Compound & Symmetry & System & Method & Remark & Result & measured \\
\hline
orthorhombic ordered K0.2Na0.8I & Immm & - & HSE06 hybrid DFT & - & theoretical direct gap Eg,dir 4.578 eV & - \\
monoclinic Hf2MoWO10 & Pm & - & DFT-LDA & - & ΔE_mix vs. Pm HfWO5 and Pm HfMoO5 0.328 meV per atom & - \\
BaSrMgAs2 & Cmc21 & - & HSE06 hybrid DFT & - & volume 31 Å³/atom & - \\
monoclinic SrMg11Pt & C2/m & - & DFT-LDA & - & electronic DOS in a window of about ±0.4 eV centered on the Fermi energy 0.501 states/eV per atom & - \\
tetragonal Ca4PbO5 & I4 & - & DD-r²SCANH & - & theoretical energy gap 4.3 eV & - \\
monoclinic Hf3TiS2Se6 & C2 & 2D slab, 1-layer & HSEsol & - & CBM depth below vacuum 5.2 eV & - \\
delafossite silver indium oxide & - & - & HSE06 hybrid DFT & - & theoretical largest gap near EF 1.624 eV; theoretical gap between the highest occupied and lowest unoccupied levels 1.624 eV & band gap 2.1 eV (3-layer polytype, powder, diffuse reflectance) \\
cubic Hf3VC4 & Pm-3m & substitutional Mn impurity at the Hf site (Mn_Hf), site fraction 1/12 & r2SCAN meta-GGA & - & electronic DOS in a window of about ±0.4 eV centered on the Fermi energy 0.278 states/eV per atom; electron spin polarization in an energy window around EF 1.31 %; total spin magnetic moment of the cell 2.827 μ_B; largest local spin magnetic moment μ_spin 2.772 μ_B & - \\
rhombohedral RbLi2InCl6 & R-3 & (11-20)-oriented surface, 6.4 Å thick & HSE06 hybrid DFT & - & theoretical direct gap Eg,dir 4.770 eV & - \\
orthorhombic Fe6CoPd5 & Immm & (001)-oriented surface, 5.6 Å thick & DFT (PBEsol) & - & net magnetization 1.8 μ_B/atom & - \\
monoclinic Zr2TiS3Se3 & Cm & 2D slab, 2 layers thick & rVV10 & - & theoretical energy gap 0.2 eV & - \\
monoclinic WAl4 & Cm & substitutional Ta impurity at the W site (Ta_W) (10-fold site), site fraction 1/6 & r2SCAN meta-GGA & - & electronic DOS in a window of about ±0.4 eV centered on the Fermi energy 0.296 states/eV per atom & - \\
monoclinic Sr3RhC3P2N & Pm & - & DFT (PBEsol) & - & bulk modulus K 31 GPa & - \\
monoclinic Cd6S5Te & C2 & (100)-oriented surface, 12.6 Å thick & HSE06@PBE & - & theoretical direct gap Eg,dir 2.046 eV & - \\
Au3Cu13 & Amm2 & Ga substituting for Au (next to 2 Au and 10 Cu), 1 in 6 & HSE06 hybrid DFT & doubtful: it includes the strain energy of another functional's geometry & substitution energy -0.4 eV & - \\
Ti8Ni2CuAg & I4/mmm & - & MACE-MPA-0 (machine-learned potential) & - & volume 16 Å³/atom & - \\
monoclinic Zr2TaTe6 & C2/m & 2D slab, 2 layers thick & r²SCAN+D3(BJ) & - & electron work function 4.7 eV & - \\
tetragonal Pt3Zn2 & P4/mmm & (110)-oriented surface, 4.0 Å thick & HSE06 hybrid DFT & - & theoretical energy gap 0.0 eV & - \\
tetragonal BaMgAu & P4/nmm & (101)-oriented surface, 11.9 Å thick & HSEsol & doubtful: it includes the strain energy of another functional's geometry & specific surface energy 0.7 J/m2 & - \\
trigonal K2BaMnV2O8 & P-3m1 & - & r2SCAN meta-GGA & - & largest local spin magnetic moment μ_spin 4.316 μ_B & - \\
SrLa2Ag & P4mm & - & r2SCAN meta-GGA & - & electronic DOS in a window of about ±0.2 eV centered on the Fermi energy 1.258 states/eV per atom & - \\
hexagonal Ti2InN & P63/mmc & substitutional Se impurity at the N site (Se_N), site fraction 1/8 & DFT (PBEsol) & - & electronic DOS in a window of about ±0.4 eV centered on the Fermi energy 0.565 states/eV per atom & - \\
orthorhombic Cd2HgSeTe2 & Cmc21 & substitutional Bi impurity at the Se site (Bi_Se), site fraction 1/6 & rev-vdW-DF2 & doubtful: it includes the strain energy of another functional's geometry & substitution energy 1.7 eV & - \\
tetragonal Ni6SiS2 & I4mm & (100)-oriented surface, 5.2 Å thick & r2SCAN meta-GGA & - & ⟨dNN⟩ 2.225 Å; z_max − z_min of the slab's atomic positions 4.095 Å; minimum nearest-neighbour distance 2.127 Å & - \\
tetragonal BaPt2Ga2 & I4/mmm & substitutional La impurity at the Ba site (La_Ba), site fraction 1/5 & DFT (PBEsol) & - & substitution energy -0.7 eV & - \\
tetragonal YCuSi & P4/nmm & substitutional In impurity at the Si site (In_Si), site fraction 1/8 & r2SCAN meta-GGA & - & electronic DOS in a window of about ±0.4 eV centered on the Fermi energy 0.374 states/eV per atom & - \\
CsCaI3 & R-3c & - & DFT (PBEsol) & - & electron band mass 0.55 m₀ & - \\
D022 vanadium trialuminide & - & substitutional Be impurity at the Al site (Be_Al) (site 2 of 2), site fraction 1/27 & HSE12s & - & electronic DOS in a window of about ±0.4 eV centered on the Fermi energy 0.250 states/eV per atom & - \\
LiBaAlF6 & P312 & - & HSE06 hybrid DFT & - & theoretical energy gap 9.3 eV & - \\
orthorhombic Ca2RhPdSn4 & Amm2 & substitutional Ag impurity at the Rh site (Ag_Rh), site fraction 1/4 & AM05 & doubtful: it includes the strain energy of another functional's geometry & substitution energy 1.1 eV & - \\
orthorhombic YRh2Bi2 & Pmmn & (010)-oriented surface, 9.5 Å thick & r2SCAN meta-GGA & - & electron work function 3.6 eV & - \\
rhombohedral Ti2Ni2Zn3 & R-3m & (10-11)-oriented surface, 10.7 Å thick & MACE-MPA-0 (machine-learned potential) & - & specific surface energy 1.9 J/m2 & - \\